Computed values

- orthorhombic Al1 B2 Fe2 (space group Cmmm): r²SCAN maximum magnetic moment on an individual atom 1.56 Bohr magnetons, magnetization 0.77 T, modulus of the electron spin polarization P(E<sub>F</sub>) 77 %, magnetic energy difference ΔE = E<sub>other</sub> − E<sub>FM</sub> (lowest-energy other order) 14 meV per magnetic atom [measured: ordered moment 1.19 μB (powder, for Fe, 2 K, saturation magnetization per Fe atom), saturation moment per atom 0.48 μB (2 K, saturation magnetisation)]
- orthorhombic Gd3 Ir2 Te1 (space group Pmn2<sub>1</sub>): r2SCAN+rVV10 (remark: the magnetic order is undecided) maximum magnetic moment on an individual atom 7.06 Bohr magnetons, magnetization 1.72 T, modulus of the electron spin polarization P(E<sub>F</sub>) 14 %, magnetic energy difference ΔE = E<sub>other</sub> − E<sub>FM</sub> (lowest-energy other order) -0.3 meV per magnetic atom